DFT results

[r²SCAN] Sc5InN6 (C2/m): energy of formation = -1.82 eV/atom
[PBE+D3(BJ)] NbSSe (R3m): energy of formation = -1.03 eV/atom
[r²SCAN] Co3Cu2 (P-3m1) (remark: doubtful: it includes the strain energy of another functional's geometry): energy of formation = 0.03 eV/atom
[PET-OMAD-S (machine-learned potential)] Al3Sn (I4/mmm): energy of formation = 0.13 eV/atom
[PET-OMAD-S (machine-learned potential)] Ga2Al3AsSb4 (Imm2): energy of formation = -0.15 eV/atom
[GGA-PBE] PtPdSi2 (Pmn21): energy of formation = -0.61 eV/atom
[PET-OMAD-S (machine-learned potential)] dimolybdenum nitride (Mo2N) (R-3m): energy of formation = -0.47 eV/atom; vs measured: Mo2N (phase not stated): formation enthalpy -19.5 kcal/mol (298.15 K, combustion calorimetry)
[MACE-MPA-0 (machine-learned potential)] ordered Zn0.5Cd0.5In2O4 (F-43m): energy of formation = -1.63 eV/atom
[MACE-MPA-0 (machine-learned potential)] nickel monosilicide (NiSi) (Pmmn) (remark: doubtful: it relaxed to a cell whose proportions differ from the given one's by over 8%): energy of formation = -0.46 eV/atom; vs measured: NiSi (Pnma): formation enthalpy -89.6 kJ/mol, or -0.464 eV/atom (298 K)
[r2SCAN+rVV10] 2H-TaS2 (P63/mmc) (remark: doubtful: it includes the strain energy of another functional's geometry): energy of formation = -1.26 eV/atom; vs measured: formation enthalpy -354 kJ/mol, or -1.223 eV/atom (powder, Kubaschewski's thermochemical tables)
[DFT-LDA] L10 NiCu (remark: doubtful: it includes the strain energy of another functional's geometry): energy of formation = 0.05 eV/atom
[PBE+D3(BJ)] W2MoS6 (Cm), isolated sheet, 1 layer: energy of formation = -0.89 eV/atom